Q: What does MACE-MPA-0 (machine-learned potential) give for CuAgZnSiSTe<sub>3</sub> in P1 (-0.8% (001) biaxial strain)?
A: The atomic volume is 26.5 Å³/atom.

Q: What does HSE12s+SOC give for wolframite-type indium niobate?
A: The atomic volume is 11.8 Å³/atom.
In the lab, it shows a volume of 11.96 Å³/atom (diffraction).